Simulation summary

compound & space group & system & functional & remark & static dielectric constant & lab value \\
\hline
ScAl2B2N5 & Imm2 & - & DFT (PBEsol) & - & 19 & - \\
Sr2Si2As3P & C2 & - & DFT (r2SCAN) & - & 17 & - \\
NaC2O2 & C2/m & - & DFT (PBEsol) & - & 6 & - \\
ZnS & R3m & on the lattice of ZnSe & DFT (r2SCAN) & - & 11 & unstrained ZnS (sphalerite, F-43m): static permittivity 8.3 (mineral) \\
Bi2ScAlO6 & R-3 & - & DFT (PBEsol) & - & 65 & - \\
coesite (silica) & C2/c & (100)-plane biaxial strain: -1.2% & DFT (r2SCAN) & - & 5 & unstrained SiO2 (amorphous): static permittivity 3.9 (298 K) \\
KScSeTe & R3m & - & DFT (r2SCAN) & - & 14 & - \\
CsHF & C2/m & - & DFT (PBEsol) & - & 7 & - \\
Fr2Ga2P2O & C2/m & - & DFT (PBEsol) & doubtful & 13 & - \\
Rb2PdH6 & Fm-3m & -0.8% uniaxial strain parallel to [110] & DFT (PBEsol) & - & 6 & - \\
MoO3 & P63 & -1.2% biaxial strain in the (10-10) plane & DFT (PBEsol) & - & 20 & unstrained MoO3 (Pnma): static permittivity 17 (at 1 kHz) \\
half-Heusler TiPtGe & - & +1.5% [110] uniaxial strain, lateral dimensions fixed & DFT (PBEsol) & - & 25 & - \\
Ga4Al2As3P3 & P3m1 & - & DFT (PBEsol) & doubtful & 13 & - \\
BaZrS3 & R-3c & - & DFT (PBEsol) & doubtful & 114 & BaZrS3 (distorted perovskite (GdFeO3 type), Pnma): static permittivity 80 (single crystal, impedance spectroscopy) \\
GaAl4PAs4 & Imm2 & - & DFT (PBEsol) & - & 12 & - \\
KAuICl & Cm & - & DFT (r2SCAN) & - & 4 & - \\
InAl3P3As & Pmm2 & (001)-plane biaxial strain: -0.75% & DFT (r2SCAN) & - & 10 & - \\
Rb2SeO2F4 & I4/m & on the lattice of Rb2TeO2F4 & DFT (PBEsol) & - & 7 & - \\
CsLuTeSe & R3m & - & r2SCAN+D3(BJ)-ATM & - & 12 & - \\
BaIn2O4 & Fd-3m & - & r2SCAN+D3(BJ) & - & 11 & - \\
Pb2Ti3O8 & C2/m & +1.5% biaxial strain in (010), no Poisson relaxation & DFT (PBEsol) & - & 100 & - \\
Li4IClBr2 & I-4 & - & r2SCAN+D3(BJ)-ATM & - & 5 & - \\
Sr2SnO2SeS & Cm & +1% biaxial strain in (100), no Poisson relaxation & DFT (PBEsol) & - & 19 & - \\
SrSbBiO6 & P312 & -1.5% uniaxial strain parallel to [11-20] & DFT (r2SCAN) & - & 10 & - \\